Simulation summary

Q: What does AM05 give for Ni2AgMo [I-4m2, tetragonal]?
A: The electronic density of states near the Fermi level (within about 0.2 eV) is 1.029 states/eV per atom and the average band velocity magnitude at E_F is 2.291 10⁵ m/s.

Task: estimate the r²SCAN+rVV10 result for Al4ZnNi [I4_1/amd, tetragonal].
Answer: ΔH_f -0.25 eV/atom

Q: What does DD-r²SCANH give for CaCs2I4 [I4/mmm, tetragonal] (+1.6% biaxial strain in the (001) plane, other dimensions held)?
A: The calculated direct gap E_g,dir is 6.410 eV.

Q: What does PBEsol give for Ni3Ir3Fe3VNb2 [P-1, triclinic] (remark: doubtful)?
A: The ΔH_f is -0.33 eV/atom.

Q: What does PBEsol+DMFT give for Ni2ZrGe [P6_3/mmc, hexagonal]?
A: The largest lasting magnetic moment of any d shell in the paramagnetic regime is 0.080 Bohr magnetons, the max. d-shell μ_inst is 1.015 Bohr magnetons and the quasiparticle mass enhancement is 1.213.

Q: What does PET-OMAD-S (machine-learned potential) give for tetragonal CuSrO2?
A: The cell volume per atom is 12.9 Å3/atom.

Task: estimate the PBEsol result for KSbTe2 [C2/c, monoclinic].
Answer: ΔH_f -0.46 eV/atom

Task: estimate the PET-MAD-S 1.6+D3(BJ) (machine-learned potential) result for ScKS2 [P-3m1, trigonal] (remark: without LO-TO splitting).
Answer: highest-frequency Γ mode without LO–TO splitting 349 cm^-1

When BaS2 (C2/c) is measured, the band gap is 2.7 eV (film, 295 K, optical transmission).
Q: What does HSE06 give for barium disulfide [I4/mcm, tetragonal]?
A: The calculated band-gap energy is 2.35 eV.

In the lab, SrO2 (I4/mmm) at ambient pressure shows a volume of 13.76 Å³/atom (diffraction).
Task: estimate the r²SCAN result for strontium peroxide [Immm, orthorhombic] (at 2.5 GPa).
Answer: cell volume per atom 14.9 Å3/atom

Task: estimate the WC result for delafossite CuInO2 [R-3m] (+1.2% shear strain between [0001] and [1-100]).
Answer: lowest ω_opt(Γ) (< 0 if imaginary) 117.3 cm^-1

Q: What does PBEsol give for ordered In0.5Al0.5S [P-1, triclinic]?
A: The ΔH_f is -0.80 eV/atom.

Task: estimate the AM05 result for Rb2CsAt3 [P-3m1, trigonal].
Answer: directional harmonic mean hole mass ⟨1/m_h*⟩⁻¹ 1.067 m_0

Q: What does HSE06 give for YLuZnIn [I4/mmm]?
A: The ΔH_f is -0.48 eV/atom.

Q: What does GW (G0W0 from HSE06) give for Zr3SSe5 [P31m, trigonal]?
A: The calculated band-gap energy is 1.40 eV.

Task: estimate the PBEsol result for Nb2V3Al [R-3m].
Answer: B_0 183 GPa

Experimentally, ZrO2 (Pca21) has a volume of 11.28 Å³/atom (diffraction).
Q: What does PBEsol give for ferroelectric orthorhombic zirconia?
A: The cell volume per atom is 11.2 Å3/atom.

Q: What does PET-OMAD-S (machine-learned potential) give for GaAg2BSe4 [I-4, tetragonal]?
A: The Hill-averaged shear modulus G_H is 17.23 GPa, the Young's modulus E in the Hill approximation is 47.61 GPa, the elastic stiffness c11 is 91.76 GPa, the elastic stiffness c12 is 59.94 GPa, the elastic stiffness c13 is 57.49 GPa and the elastic stiffness c33 is 75.16 GPa.

Task: estimate the r²SCAN result for AgCuBi2Se4 [I-4] (at 4 GPa).
Answer: cell volume per atom 27.8 Å3/atom

Task: estimate the PBEsol result for Ag2BaS2 [I4_1/amd, tetragonal].
Answer: lowest ω_opt(Γ) (< 0 if imaginary) 17.66 cm^-1

Task: estimate the PBEsol+DMFT result for HfTiCN [Pmm2, orthorhombic].
Answer: calculated band-gap energy 0.00 eV

Q: What does GFN1-xTB (tight binding) give for B2PAs [P-4m2, tetragonal] (-3.6% uniaxial strain along [100])?
A: The cell volume per atom is 12.2 Å3/atom.

Task: estimate the r²SCAN result for PdPtRhTa [I-4m2, tetragonal].
Answer: product of resistivity and electron mean free path in the ab plane 12.77 10⁻¹⁶ Ω m² and ρλ along the c-axis 10.54 10⁻¹⁶ Ω m²

Q: What does LDA+SOC give for Y6Sb3Te2Se [C2/m]?
A: The cell volume per atom is 26.8 Å3/atom.